DFT results

| Formula | Space group | System | Method | Computed lowest direct bandgap [eV] | measured |
|---|---|---|---|---|---|
| Ga1 In1 Se1 Te1 | - | 2D sheet | HSE06 | 1.153 | - |
| Co2 Nb1 Sb2 Sc1 | R3m, no. 160 | - | PBE | 1.223 | - |
| Mg1 N2 Sn1 | R3m, no. 160 | on the lattice of MgGeN2 | PBEsol0 | 1.965 | unstrained Mg1 N2 Sn1 (alloy, Fm-3m): band gap 2.3 eV |
| Al5 In1 N6 | Cm, no. 8 | -1.2% biaxial strain in the (100) plane | r2SCAN | 3.194 | - |
| PdP2 | C2/c | - | rVV10 | 0.675 | - |
| Mo1 O9 W2 | Cmmm, no. 65 | -1% biaxial strain in the (010) plane | HSE06@PBE | 2.582 | - |
| perovskite-type RbNbO$_3$ | Amm2, no. 38 | -4.5% biaxial strain in the (001) plane | r2SCAN | 3.398 | - |
| KRbMn2F6 | Fm-3m | - | PBEsol | 2.661 | - |
| K3 O1 S2 | P3, no. 143 | +1.6% biaxial strain in the (0001) plane | PBE | 1.590 | - |
| Br2 Cd1 I2 Zn1 | Pmm2, no. 25 | - | PBE+D3(BJ) | 2.049 | - |
| Nb2 O5 | Cmmm, no. 65 | -2.4% uniaxial strain along [100] | HSE06@PBE | 4.132 | unstrained Nb2 O5 (orthorhombic, Pbam): band gap 3.5 eV |
| Ba2SnTiO6 | P4/mmm | +3% uniaxial strain along [100] | PBE | 1.805 | - |